r2SCAN+rVV10 gives Y2O2IBr (R3m, #160) a V/N of 22.1 Å³/atom. HSE06 gives ZnAsP (I212121) a V/N of 20.1 Å³/atom. r2SCAN gives T′-phase samarium copper oxide a V/N of 13.1 Å³/atom. r2SCAN gives Li3Al (Pm-3m) a V/N of 17.4 Å³/atom. r2SCAN predicts that Pd2InAl (P4/mmm) has a V/N of 15.8 Å³/atom. r2SCAN+rVV10 predicts that Na3AlP2 (Ibam) has a V/N of 22.0 Å³/atom. When it is measured, the volume is 22.63 Å³/atom (diffraction). r2SCAN predicts that CaMgF4 (Cmc21) has a V/N of 12.3 Å³/atom. PBEsol predicts that YCd2 (P6/mmm, #191) has a V/N of 23.4 Å³/atom. Experiment gives YCd2 (P-3m1) a volume of 24.09 Å³/atom (diffraction). r2SCAN+rVV10 predicts that Nb2B2C (R-3m, #166) has a V/N of 10.0 Å³/atom. HSE06 predicts that RbIO3 (R3m) has a V/N of 19.3 Å³/atom. Experiment gives RbIO3 (Pm-3m) a volume of 18.47 Å³/atom (diffraction). r2SCAN gives FrB3O5 (P41) a V/N of 15.7 Å³/atom. rev-vdW-DF2 predicts that brucite magnesium dihydroxide has a V/N of 8.1 Å³/atom. As measured, it has a volume of 8.15 Å³/atom (diffraction). rev-vdW-DF2 gives BiCdO2I (P4mm) a V/N of 23.2 Å³/atom. r2SCAN predicts that Ti2BeAlB (Immm, #71) has a V/N of 12.2 Å³/atom. r2SCAN+rVV10 gives tetragonal tungstic oxide (P4/nmm, #129) a V/N of 13.8 Å³/atom. In experiments on it, the volume is 13.83 Å³/atom (diffraction). r2SCAN gives CuHgSeCl (Pbam, #55) a V/N of 24.1 Å³/atom. In the lab, it shows a volume of 23.54 Å³/atom (diffraction).